Formula  Symmetry  System  Method  Remark  Result  measured
GaNiTa  F4̄3m  -1% equibiaxial strain in (001)  HSE06 hybrid DFT  -  wavenumber of the lowest-lying optical phonon at the Brillouin zone centre (negative if imaginary) 201.1 cm^-1  -
AgBr₄CsCuLi  C2  -  PET-OMAD-S (machine-learned potential)  -  Γ-point frequency of the computational cell's topmost phonon branch 311.1 cm^-1; mixing enthalpy with respect to I222 CsLiCu₂Br₄ and I222 CsLiAg₂Br₄ 2.017 meV atom⁻¹  -
Au₃Pt  C2/m  -  EAM (force field)  without LO-TO splitting  highest phonon wavenumber at q = 0 (without LO–TO splitting) 134 cm^-1  -
Sb (antimony)  I4/mmm  -  PBEsol+D3  -  near-Fermi-level density of states (DOS, window half-width ≈ 0.2 eV) 0.672 states/eV per atom; average band velocity magnitude at EF 13.99 10⁵ m/s  -
Ti2SiC  P4/mmm  -  HSE06 hybrid DFT  -  calculated bandgap 0.0 eV  -
BiFTe  R3̄m  -  r2SCAN meta-GGA  -  conduction-band effective mass 0.16 m₀  -
W3Nb  Pmm2  -  DFT-LDA  doubtful  near-Fermi-level density of states (DOS, window half-width ≈ 0.2 eV) 0.719 states/eV per atom  -
Pt₄S₃Se₄Te  Cm  -  rVV10  -  mean atomic volume 22 Å³ per atom  -
MoPdV₂  P4/mmm  -  HSE06 hybrid DFT  -  Debye characteristic temperature from elastic data 365.4 K  -
tetrataenite (FeNi)  -  applied [001]–[100] shear of +1.2%  DFT (PBEsol)  -  magnetic moment 1.6 μB per atom  unstrained Fe0.5Ni0.5 (alloy, Fm-3m): saturation moment per atom 1.65 μB (magnetisation)
AsGaIn₃P₃  Cm  (001) biaxial strain, ε∥ = +2.4%, ε⊥ = 0  PET-MAD-S 1.6 (machine-learned potential)  without LO-TO splitting  highest phonon wavenumber at q = 0 (without LO–TO splitting) 321 cm^-1  -
Hg₃MgTe₅Zn  R3m  external pressure of 3 GPa  r2SCAN meta-GGA  without LO-TO splitting  highest phonon wavenumber at q = 0 (without LO–TO splitting) 290 cm^-1  -
Ga₂In₂N₅Sc  R3m  -  HSE06 hybrid DFT  -  calculated Eg^dir 1.608 eV  -
AlMnSn  I4mm  -  BEEF-vdW  -  wavenumber of the lowest-lying optical phonon at the Brillouin zone centre (negative if imaginary) 165.5 cm^-1  -
antiperovskite Er₃InN  -  -  DFT (PBEsol)  -  density 9.723 g/cm³; mean nearest-neighbour distance 2.576 Å; lattice constant a 4.758 Å; mean distance d_avg of the 2 nearest atoms from the Er site 2.379 Å  a = 4.737 Å (diffraction)
Ag₆As₂O₆SSe  R3  -  TASK  -  direction-averaged hole mass mh (harmonic mean) 0.830 m₀  -
HgMgO₃Zn  P2/m  [001] axis strained uniaxially by +1%  DFT (PBEsol)  -  mean atomic volume 12 Å³ per atom  -
AuMoSe₄  P2/m  -  DFT (PBEsol)  -  bulk modulus B0 37 GPa  -
TaAgAl  P4/nmm  -  DFT (PBEsol)  -  wavenumber of the lowest-lying optical phonon at the Brillouin zone centre (negative if imaginary) 74.63 cm^-1  -
V3ZrS5Te3  P3m1  -  PBEsol+SOC  -  calculated bandgap 0.0 eV  -
MgO₆Zn₅  P3̄m1  [0001] axis strained uniaxially by -0.5%  DFT (PBEsol)  without LO-TO splitting  highest phonon wavenumber at q = 0 (without LO–TO splitting) 592 cm^-1  -
Ag2InBS4  I-4  -  WC  -  mean atomic volume 20 Å³ per atom  -
MoTa₃W₂  P4/mmm  -  PET-OMat-S (machine-learned potential)  -  elastic constant C44 53.99 GPa; isotropic Poisson ratio (VRH) 0.373; longitudinal wave velocity of the polycrystalline aggregate 4.401 km/s; isotropic aggregate VS 1.981 km/s; Debye characteristic temperature from elastic data 258.6 K  -
BaCuIn  P6̄m2  -  DFT-LDA  -  wavenumber of the lowest-lying optical phonon at the Brillouin zone centre (negative if imaginary) 100.2 cm^-1  -
Co2AlSi2  P-3m1  -  HSE06 hybrid DFT  -  ΔHf -0.4 eV/atom  -
orthorhombic copper germanium selenide  -  +0.5% equibiaxial strain in (001)  DFT (PBEsol)  -  mean atomic volume 21 Å³ per atom  unstrained Cu2GeSe3 (Cc): volume 21.48 Å³/atom (293 K, diffraction)
Sc2GaAl3P6  P31m  -  HSE06 hybrid DFT  -  Voigt–Reuss–Hill shear modulus 27.13 GPa; Young's modulus (Voigt–Reuss–Hill average) 73.11 GPa; elastic constant C11 119.3 GPa; elastic constant C12 61.58 GPa; elastic constant C13 59.49 GPa; elastic constant C33 118.5 GPa  -
CuTiZn  P4mm  with the lattice vectors of TiRhZn  AM05  -  near-Fermi-level density of states (DOS, window half-width ≈ 0.2 eV) 0.924 states/eV per atom; spin polarization near the Fermi level -0.69 %; maximum local spin moment 0.410 μ_B  -
AgLiMgSe₄Ti  I4̄  -  PET-MAD-S 1.6 (machine-learned potential)  -  bulk modulus B0 40 GPa  -
Cu3Pd  R-3m  -  DFT (PBEsol)  -  near-Fermi-level density of states (DOS, window half-width ≈ 0.2 eV) 0.359 states/eV per atom; average band velocity magnitude at EF 7.927 10⁵ m/s  -
AuIn4  Ccce  -  HISS  -  near-Fermi-level density of states (DOS, window half-width ≈ 0.4 eV) 0.330 states/eV per atom  -
CGe₂Sn₃  I4̄m2  [001] axis strained uniaxially by -1%  DFT-LDA  -  mean atomic volume 23 Å³ per atom  -